Calculated properties

r²SCAN+rVV10 predicts that the (100) surface of PbCl2-type BaBrCl in Pnma (ending in Cl over Br) has a filled surface states above valence top of 0.58 eV and a tensile surface stress averaged over directions of 0.4 N/m. HSE06 predicts that the complex formed by a substitutional Al impurity at the Zr site and a substitutional Ta impurity at the Zr site in monoclinic zirconium dioxide in No. 14 has a binding energy (positive if they attract) (Al_Zr(0) + Ta_Zr(+1) → Al_Zr–Ta_Zr(+1)) of 0.15 eV, a binding energy (positive if they attract) (Al_Zr(-1) + Ta_Zr(+1) → Al_Zr–Ta_Zr(0)) of 0.38 eV and a binding energy (positive if they attract) (Al_Zr(-1) + Ta_Zr(0) → Al_Zr–Ta_Zr(-1)) of 0.15 eV. r2SCAN predicts that the (1 0 1) facet of tetragonal AgCu$_{2}$SbSe$_{4}$ in No. 121 (terminated by a half-occupied layer of Ag, with Se beneath) has a surface energy of 0.31 J/m². r²SCAN+rVV10 gives rhombohedral Ca$_{2}$LaCu$_{2}$Ge$_{2}$ in No. 166 an exfoliation energy of 51.8 meV/Å², an exfoliation energy of 114 meV/atom, a layer states at Fermi level of 0.55 per eV per atom, a layer work function of 2.96 eV and a layer net moment of 1.05 μB per formula unit. r2SCAN gives the (1 1 0) facet of tetragonal Sc$_{2}$Cr$_{3}$Si$_{4}$ in No. 92 (Sc$_{4}$CrSi$_{4}$-terminated, with 2 Si beneath) a surface energy of 1.73 J/m². r2SCAN predicts that the (1 1 0) facet of orthorhombic CaNiPt in No. 74 (terminated by a half-occupied layer of Ca, with NiPt beneath) has an outer atoms move out from slab middle (Ca) of -0.04 Å. r²SCAN+rVV10 with HSE06 band edges gives interstitial H in monoclinic Pt$_{2}$SnS$_{6}$ in No. 12 (growth conditions giving the lowest defect formation energy) a formation energy with Fermi level in mid gap of 1.15 eV. r2SCAN predicts that the (1 1 2) facet of tetragonal FeCoAl$_{2}$ in No. 139 (FeCoAl$_{2}$-terminated, with FeCoAl$_{2}$ beneath) has an outer atoms move out from slab middle (Fe) of -0.03 Å, an outer atoms move out from slab middle (Co) of -0.09 Å and an outer atoms move out from slab middle (Al) of 0.12 Å. HSE06 predicts that a substitutional F impurity at the O site in orthorhombic Ge$_{2}$ON$_{2}$ in No. 36 has a transition level above valence band (+1/-1) of 3.17 eV and a transition level below conduction band (+1/-1) of 1.26 eV. HSE06 predicts that a substitutional Al impurity at the Zr site in 1T-zirconium diselenide in No. 164 has a transition level above valence band (0/-1) of 0.00 eV and a transition level below conduction band (0/-1) of 0.96 eV. r²SCAN+rVV10 with HSE06 band edges predicts that a Se vacancy in trigonal Ra$_{2}$SrSe$_{3}$ in No. 164 (2d site at (1/3, 2/3, 0.85)) (remark: further charges may be stable) has a zero phonon line (hole capture at charge +1) of 1.55 eV, a relaxation energy (hole capture at charge +1) of 0.59 eV, a mean phonon energy (hole capture at charge +1) of 15 meV, a lower bound on the Huang Rhys factor (hole capture at charge +1) of 40.3, a classical barrier to nonradiative capture (hole capture at charge +1) of 0.39 eV and an emission peak if radiative (hole capture at charge +1) of 0.96 eV. r²SCAN with HSE06 band edges predicts that a substitutional Na impurity at the Ba site in rhombohedral Ba$_{2}$NH (barium nitride hydride) in No. 166 (remark: further charges may be stable) has a zero phonon line (electron capture at charge 0) of 1.23 eV and a relaxation energy (electron capture at charge 0) of 1.31 eV. r2SCAN predicts that the (1 1 1) facet of Ni (nickel) (Ni-terminated, with Ni beneath) has a work function of 4.88 eV. Measurements on it find a work function of 5.27 eV ((111) face, ultraviolet photoemission). r²SCAN with HSE06 band edges gives a S antisite on the Zn site in 15R-zinc sulphide in No. 160 (3a site, fractional coordinates 0, 0, 0, growth limit where the defect forms most readily) a formation energy with Fermi level at valence band top (charge +2) of 1.57 eV, a formation energy with Fermi level at valence band top (charge +1) of 1.68 eV, a formation energy with Fermi level at valence band top (charge 0) of 2.40 eV, a formation energy with Fermi level at valence band top (charge -1) of 4.40 eV and a formation energy with Fermi level at valence band top (charge -2) of 6.45 eV. r2SCAN gives the (0 0 1) facet of orthorhombic NbRhSi in No. 62 (Rh-terminated, with Si beneath) an outer atoms move out from slab middle (Rh) of -0.20 Å. HSE06 predicts that the complex formed by an O vacancy and interstitial H in wurtzite beryllia has a transition level above valence band (-1/-3) of 8.39 eV and a transition level below conduction band (-1/-3) of 1.18 eV.